formula  symmetry  case  method  result  experiment
anti-K2NiF4-type Ba4Sb2O  -  +3% uniaxial strain along [110]  PBE  strain-induced change in total energy 5.406 meV/atom; stress along the uniaxial loading direction (positive for tension) 1.579 GPa  -
InTaO4  Cmmm  +2% biaxial strain in the (100) plane  PBE  strain-induced change in total energy 11.37 meV/atom; average of the two in-plane principal stresses (tension taken as positive) 7.144 GPa  -
Cd4HgS5  P3m1  -0.8% uniaxial strain along [0001]  PBEsol  mean transverse strain ε_trans 0.266 %  -
In6TeSSe4  -  isolated sheet, +3.2% uniaxial strain in its plane, at right angles to a shortest lattice vector, other dimensions held  r2SCAN  theoretical minimum direct band gap 1.688 eV  -
InGaPSb  Pmm2, No. 25  -  PET-MAD-S 1.6 (machine-learned potential)  Debye temperature from elastic wave velocities 265.1 K  -
V2O2Se  I41md, No. 109  -  WC  theoretical E_g 0.00 eV  -
Cu2ZnSnSe4  I-42m  -  PBE  cell volume per atom 24.3 Å^3/atom  volume = 22.93 Å³/atom (diffraction)
Ru2FeSn  Fm-3m  -  PET-OMat-S (machine-learned potential)  cell volume per atom 15.1 Å^3/atom  volume = 14.91 Å³/atom (diffraction)
Sr2ZrGeS6  P-3m1  -  SevenNet-0 (machine-learned potential)  cell volume per atom 24.2 Å^3/atom  -
Mn3Co3Sn2  Amm2  -1% biaxial strain in the (001) plane  r2SCAN  near-Fermi-level density of states (DOS, window half-width ≈ 0.2 eV) 0.546 states/eV per atom; DOS spin polarization near E_F -33.10 %; max. atomic spin moment m_s 3.630 μB  -
In4GaAlAs6  Cm  at 1 GPa  RPBE  theoretical minimum direct band gap 0.238 eV  -
rock-salt TiN  Fm-3m  -  PBE  enthalpy of formation -1.74 eV atom⁻¹  formation enthalpy = -336.6 kJ/mol, or -1.744 eV/atom (NaCl type)
Fe3Co2Pt  P-3m1, No. 164  -  PBEsol  theoretical density 11.08 g cm⁻³; mean nearest-neighbor separation 2.444 Å; a-axis length 4.059 Å; unit-cell parameter c 5.046 Å; Pt-site bond length averaged over the 14 nearest neighbours 2.675 Å  -
CdHgSeTe  R3m, No. 160  -  SevenNet-0 (machine-learned potential)  enthalpy of formation -0.37 eV atom⁻¹  -
HgMg5Te6  Cm, No. 8  -  r2SCAN  directionally averaged hole effective mass (harmonic mean) 0.395 mₑ  -
Mn (manganese metal)  Fm-3m, No. 225  -  rev-vdW-DF2  cell volume per atom 10.7 Å^3/atom  Mn (I-43m): volume = 12.20 Å³/atom (diffraction)